{"formula": "LiBaAlSb₂", "sg": "I4̄m2", "xc": "DFT-HSE06", "calculated VBM–CBM gap [eV]": 0.8}
{"formula": "SrAuSb", "sg": "P6̄m2", "case": "uniaxial strain ε = -0.8% along [112̄0]", "xc": "BEEF-vdW", "calculated VBM–CBM gap [eV]": 0.0}
{"formula": "TeSO6", "sg": "R-3", "xc": "TASK", "calculated VBM–CBM gap [eV]": 2.3}
{"formula": "rutile-type IrO₂", "case": "uniaxial strain ε = +2% along [110]", "xc": "DFT-PBEsol", "calculated VBM–CBM gap [eV]": 0.0, "observed": "unstrained IrO2 (rutile, P42/mnm): band gap 0 eV (metallic, no gap)"}
{"formula": "wolframite-type NiMoO₄", "sg": "P2/c", "case": "biaxially strained by +1% in the (010) plane", "xc": "HSE12s", "remark": "not the ground state", "calculated VBM–CBM gap [eV]": 3.8, "observed": "unstrained NiMoO4 (P2/c): band gap 1.7 eV (polycrystal, 295 K, optical reflectance edge)"}
{"formula": "LiF₂", "sg": "P1̄", "xc": "HSEsol", "calculated VBM–CBM gap [eV]": 4.4}
{"formula": "Mo₄InC₂As", "sg": "P6̄m2", "case": "at the lattice parameters of V₄InC₂As", "xc": "r2SCAN+D3(BJ)-ATM", "calculated VBM–CBM gap [eV]": 0.0}
{"formula": "WMnFeAl", "sg": "F-43m", "case": "+1% biaxial strain in the (001) plane", "xc": "DFT-HSE06", "remark": "doubtful", "calculated VBM–CBM gap [eV]": 0.2}
{"formula": "ZnN6", "sg": "P21/c", "xc": "HSE06+D3(BJ)", "calculated VBM–CBM gap [eV]": 4.9}
{"formula": "WO₂", "sg": "Fm3̄m", "xc": "DFT-r2SCAN", "calculated VBM–CBM gap [eV]": 0.0}
{"formula": "Na2SiSeO6", "sg": "R3", "case": "+2.25% biaxial strain in the (11-20) plane, other dimensions held", "xc": "DFT-PBEsol", "calculated VBM–CBM gap [eV]": 2.6}
{"formula": "AgAlS2", "sg": "P3m1", "xc": "AM05", "calculated VBM–CBM gap [eV]": 1.8, "observed": "AgAlS2 (I-42d): band gap 3.13 eV (single crystal, room-temperature gap)"}